When Ag2TiCl6 (space group R-3, No. 148) is calculated with HSE06+D3(BJ), the volume is 22.2 Å³ per atom.

When MnB (space group I41/amd) is calculated with optPBE-vdW, the volume is 8.4 Å³ per atom. When MnB (Pnma) is measured, the volume is 8.58 Å³/atom (diffraction).

When In2AlPAs2 (space group P3m1, No. 156) (under 3 GPa pressure) is calculated with DFT (r2SCAN), the volume is 24.6 Å³ per atom.

We ran rev-vdW-DF2 on Ga2TeSe (space group P-3m1, No. 164) and found that its volume is 28.0 Å³ per atom.

When Y2SiSe (space group R-3m, No. 166) is calculated with MACE-MPA-0 (machine-learned potential), the volume is 24.9 Å³ per atom.

We ran GAM on Zr3In2Ga (space group P4/mmm, No. 123) (uniaxial strain ∥ [100]: -0.75%) and found that its volume is 21.2 Å³ per atom.

When HfTiIr4Zn2 (space group I4mm, No. 107) is calculated with DFT (r2SCAN), the volume is 14.8 Å³ per atom.

When Al3N2As (space group Cmc2_1, No. 36) is calculated with PET-OMAD-S (machine-learned potential), the volume is 13.5 Å³ per atom.

We ran r2SCAN+D3(BJ) on C52H62Si2 (space group P-1, No. 2) (under 1.5 GPa pressure) and found that its volume is 8.3 Å³ per atom. Experiment gives C52H62Si2 (P-1) at ambient pressure a volume of 9.86 Å³/atom (296 K, diffraction).

We ran PET-OMat-S (machine-learned potential) on La3YAu4Pb4 (space group C2/m, No. 12) and found that its volume is 27.3 Å³ per atom.

When Na2FeGeS4 (space group C2, No. 5) (parallel spins) is calculated with SOGGA, the volume is 21.9 Å³ per atom.

We ran DFT (PBEsol) on Y3Pd2Cd4 (space group C2/m, No. 12) and found that its volume is 22.1 Å³ per atom.

When Hf3ZrIn2C2 (space group P-3m1, No. 164) is calculated with DFT (PBEsol), the volume is 17.4 Å³ per atom.

When HfFe2B2 (space group I4/mmm) (+1.5% biaxial strain in the (001) plane) is calculated with DFT-LDA, the volume is 10.0 Å³ per atom.

We ran DFT (PBEsol) on Cd3Hg2S3Te2 (space group I-4m2, No. 119) (uniaxial strain ∥ [001]: +1.2%) and found that its volume is 28.6 Å³ per atom.

When PbSnO3 (space group Pnma, No. 62) (under 6 GPa pressure) is calculated with DFT (PBEsol), the volume is 13.0 Å³ per atom. Experiment gives PbSnO3 (Fd-3m) at ambient pressure a volume of 15.39 Å³/atom (diffraction).